compound	space group	system	theory	remark	result	expt.
MoB3	R-3m	+0.8% biaxial strain in the (0001) plane	r2SCAN meta-GGA	-	lattice parameter a 5.248 Å; c 9.297 Å; calculated density 5.769 g/cm3; mean NN distance 1.883 Å; minimum distance from B to its nearest neighbors 1.733 Å; maximum distance from B to its first-shell neighbors 1.757 Å	-
monoclinic Cs2PbTe4Zn2	C2/m	-	MACE-MPA-0+D3(BJ) (machine-learned potential)	-	bulk modulus 21 GPa	-
NbAg4	I4/m	-2% biaxial strain in the (001) plane	PET-OMAD-S (machine-learned potential)	without LO-TO splitting	highest-frequency Γ mode without LO–TO splitting 192 1/cm	-
tetragonal CaP2Rh2	I4/mmm	-	DFT (PBEsol)	-	calculated density 6.682 g/cm3; mean NN distance 2.450 Å; lattice parameter a 3.981 Å; c 9.653 Å; ⟨dNN⟩ (Ca site, 20-fold coordination) 3.232 Å	a = 4.018, c = 9.655 Å (ThCr2Si2-type collapsed tetragonal, single crystal, X-ray diffraction)
monoclinic HfNb	P21/m	-	DFT (PBEsol)	-	minimum optical phonon frequency ω_min at the Γ point (imaginary modes negative) 68.87 1/cm	-
trigonal F6LiNaSn	P312	-	G0W0+BSE	-	binding energy of the lowest Q = 0 exciton 2.685 eV; lowest dipole-allowed exciton energy 7.571 eV; refractive index n at 589 nm with electron-hole interaction 1.429	-
hexagonal InKO2	P63/mmc	(11-20) biaxial strain, ε∥ = +2%, ε⊥ = 0	DFT (PBEsol)	-	minimum optical phonon frequency ω_min at the Γ point (imaginary modes negative) 46.36 1/cm; ⟨ε∞⟩ 4.001; long-wavelength index of refraction (isotropic average) 2.000	-
Si7Ge	P-43m	-	DFT (PBEsol)	-	lattice thermal conductivity at 300 K, averaged over x, y and z 54.83 W/m-K; direction-averaged lattice contribution to the thermal conductivity at 300 K with every element isotopically pure 60.21 W/m-K	-
WAu5	R32	-	r2SCAN meta-GGA	-	E_form 0.41 eV per atom	-
hexagonal AgCa2P2Pd	P-6m2	-	DFT (PBEsol)	-	Hill-averaged Poisson ratio 0.303; isotropic aggregate VP 5.043 km s⁻¹; isotropic aggregate VS 2.682 km s⁻¹; θD from elastic constants 329.6 K	-
orthorhombic C3Mg2	Pnnm	ε_biax = -1.2% in the (001) plane	DSH	-	calculated band-gap energy 3.12 eV	-
tetragonal CuMoNb	P4/nmm	-	HSE06 hybrid DFT	-	density of states within about 0.2 eV of the Fermi energy 0.535 states/eV per atom	-
tetragonal As4B3Sb	P-4m2	-	DFT (PBEsol)	-	E_form 0.14 eV per atom	-
orthorhombic Co2PbSn3	Fmm2	-	PET-OMat-S (machine-learned potential)	doubtful: the cell and its end members may not have kept one structure	mixing energy relative to CoSn2 and CoPb2 in the I4/mcm structure 23.71 meV per atom	-
tetragonal BeGeOs	I4mm	-	DFT (PBEsol)	-	mean atomic volume 12.0 A^3/atom	-
rhombohedral ordered GaP0.8Sb0.2	R3m	1.5 GPa	HISS+SOC	-	calculated minimum vertical band gap 0.743 eV	-
tetragonal AuNi2	I4/mmm	-	r2SCAN meta-GGA	-	density of states within about 0.2 eV of the Fermi energy 0.868 states/eV per atom; avg. Fermi velocity vF 3.556 10⁵ m/s; spin polarization near EF -65.04 %; largest on-site spin moment 0.750 μ_B	-
CsK3Pb4O6	R3	-	DFT (PBEsol)	-	mean atomic volume 22.7 A^3/atom	-
orthorhombic ordered Ga0.5Al0.5BSb2	Pmm2	ε_biax = +3% in the (001) plane	AM05	-	mean atomic volume 24.0 A^3/atom	-
BaGa2PbO6	R-3	-	HISS	-	minimum optical phonon frequency ω_min at the Γ point (imaginary modes negative) 72.74 1/cm	-
tetragonal AlF5K2	P4/mmm	-	DFT (PBEsol)	without LO-TO splitting	highest-frequency Γ mode without LO–TO splitting 623 1/cm	-
monoclinic ordered Al0.25In0.75P	Cm	-	DFT (PBEsol)	-	mean atomic volume 24.0 A^3/atom	-
trigonal SSeTe4Zr3	P3m1	ε_biax = +2% in the (0001) plane	DFT-LDA	-	calculated band-gap energy 0.00 eV	-
cubic Ag2InTa	F-43m	-	DFT (PBEsol)	-	density of states within about 0.2 eV of the Fermi energy 0.650 states/eV per atom; avg. Fermi velocity vF 3.036 10⁵ m/s; G_Hill 30.85 GPa; polycrystalline Young's modulus (Hill) 85.92 GPa; elastic stiffness coefficient c11 148.0 GPa; elastic stiffness coefficient c12 126.1 GPa	-